1. octalithium silicate (P6₃cm): LDA calculated lowest direct bandgap 4.908 eV
2. silicon disulfide (P6₂22): GLLB-SC calculated lowest direct bandgap 3.780 eV
3. Zn4WO7 (F-43m), -1% biaxial strain in the (111) plane: HSE06@PBE calculated bandgap energy 4.7 eV
4. Ti₂Se₃Te (P3m1): rev-vdW-DF2 crystal density 5.465 g/cm³, mean nearest-neighbour (NN) spacing 2.608 Å, cell length a 3.530 Å, c lattice constant 12.96 Å, mean bond length between the Ti site and its 6 nearest neighbours 2.632 Å
5. Ga₅P₃As₂ (R3m): PBE me* 0.06 m₀
6. 2H-CuInO2 (P63/mmc), +0.8% biaxial strain in the (11-20) plane: PET-MAD-S 1.6+D3(BJ) (machine-learned potential) energy difference ΔE with respect to the unstrained lattice 1.476 meV/atom, ⟨σ∥⟩ (tension positive) 2.165 GPa
7. Ru₂SrAs₂ (I4/mmm): SCAN calculated bandgap energy 0.0 eV [experiment: band gap = 0 eV (a metal, no gap)]
8. alpha-PbO2-type GeO2 (Pbcn): PET-OMat-S (machine-learned potential) G_Hill 122.9 GPa, Young's modulus E in the Hill approximation 309.6 GPa, νH 0.259, polycrystalline longitudinal sound velocity 7.896 km s⁻¹, isotropic aggregate VS 4.502 km s⁻¹, elastic-constant Debye temperature TD 702.2 K [experiment: GeO2 (amorphous): Young's modulus = 43 GPa, longitudinal speed of sound = 3.61 km/s (290 K); GeO2 (amorphous, vitreous): shear modulus = 18.1 GPa (298 K), Poisson's ratio = 0.19 (77 K); GeO2 (rutile, P42/mnm): transverse speed of sound = 4.9 km/s (298 K), Debye temperature = 773.3 K (293 K, from elastic constants, Hill average of single-crystal elastic constants, ultrasonic pulse)]
9. Al6P4SbAs (Cm): PBEsol (remark: doubtful) ⟨ε∞⟩ 9.254, mean long-wavelength refractive index 3.042
10. NaYAsBr (R3m), +2% biaxial strain in the (0001) plane: LDA (remark: without LO-TO splitting) maximum zone-center phonon frequency (no LO-TO splitting) 201 1/cm
11. BiAuH₄ (Cmmm), at 4.5 GPa: PBE+D3(BJ) (remark: doubtful: the k-mesh, or the interpolation on it, may be too coarse) DOS within ~0.2 eV of EF 0.210 states/eV per atom
12. Ti₂SrGeO₆ (P4/mmm): PBEsol volume per atom 12 A^3/atom
13. barium monoxide (P4/nmm): r2SCAN me* 0.70 m₀ [experiment: BaO (phase not stated): electron mass = 0.59 m_e (600 K, Hall mobility)]
14. In₆LaLi (P4/mmm): r2SCAN DOS within ~0.2 eV of EF 0.475 states/eV per atom
15. Ni₂Pt₄Ge₃ (Amm2): PET-OMat-S (machine-learned potential) volume per atom 15 A^3/atom
16. Ga₃YN₄ (Pm): GW (G0W0@PBE) calculated lowest direct bandgap 2.188 eV